Simulation summary

When Cr₃Ti (space group No. 71) is calculated with GGA-PBEsol, the lowest optical phonon at the zone centre (negative if imaginary) is 218.1 cm⁻¹.
We ran MS-PBEl on rock-salt TaC (space group Fm-3m) (-1% biaxial strain in the (110) plane) and found that its volume is 10.9 Å³ per atom. In experiments on unstrained TaC (Fm-3m), the volume is 11.04 Å³/atom (diffraction).
We ran r²SCAN on aluminium tetraoxycarbide (space group No. 36) (under uniaxial strain of +2% in the [010] direction) (remark: without LO-TO splitting) and found that its highest zone-center phonon frequency is 911 cm⁻¹.
When BBr3 (space group P63/m) (at 3 GPa) is calculated with DD-PBE0, the calculated band gap is 5.69 eV.
We ran HSE on antifluorite dilithium telluride (-1% equibiaxial strain in (001)) (remark: without LO-TO splitting) and found that its highest zone-center phonon frequency is 310 cm⁻¹.
We ran r²SCAN on Ag4RhCu (space group I422) and found that its formation energy is 0.25 eV per atom.
We ran AM05 on CuPt₂Mo (space group No. 123) and found that its density of states within about 0.2 eV of the Fermi level is 0.529 states/eV per atom and its mean Fermi velocity is 5.322 10⁵ m/s.
We ran GGA-PBEsol on B2 iron monosilicide (+1% equibiaxial strain in (111)) and found that its density of states within about 0.2 eV of the Fermi level is 0.339 states/eV per atom, its mean Fermi velocity is 1.599 10⁵ m/s, its energy relative to the unstrained cell is 2.456 meV/atom and its mean in-plane stress, positive in tension is 3.900 GPa.
When Al₃Ag₂LiTe₆ (space group No. 157) is calculated with r²SCAN, the formation energy is -0.43 eV per atom.
When Cd₅SSe₄ (space group No. 119) is calculated with PET-MAD-S 1.6 (machine-learned potential), the elastic constant C44 is 22.27 GPa, the Poisson's ratio (Hill average) is 0.362, the longitudinal speed of sound in a polycrystal is 3.630 km/s, the transverse speed of sound in a polycrystal is 1.689 km/s and the elastic Debye temperature is 186.3 K.
We ran optB86b-vdW on Zn₃BeAt₈ (space group No. 5) (remark: doubtful: it includes the strain energy of another functional's geometry) and found that its formation energy is -0.55 eV per atom.
We ran LDA on BaPO₃ (space group No. 160) and found that its mean electron effective mass is 1.19 electron masses.
We ran LAK on Ga2AlN3 (space group I-4m2) (+1.6% uniaxial strain along [110]) and found that its volume is 11.4 Å³ per atom.
We ran vdW-DF2 on Sc₄SnTe₇ (space group No. 164) and found that its formation energy is -1.03 eV per atom.
We ran GGA-PBEsol on Zn₃Al (space group No. 166) and found that its transverse speed of sound in a polycrystal is 1.586 km/s and its elastic Debye temperature is 218.4 K.
We ran M05-2X on brookite titanium(IV) oxide and found that its calculated smallest direct gap is 7.361 eV. Experimentally, TiO2 (Pbca) has a band gap of 3.0 eV (brookite).